Simulation summary

According to BLYP, KV4O10 in #63 (remark: it relaxed far from the starting structure; without LO-TO splitting) has a highest optical phonon frequency at Γ of 1023 1/cm. When SnS2 (P-3m1) is measured, the smallest direct gap is 2.88 eV (optical measurement). At the MS2 level, 2H-SnS2 shows a calculated minimum direct energy gap of 2.23 eV.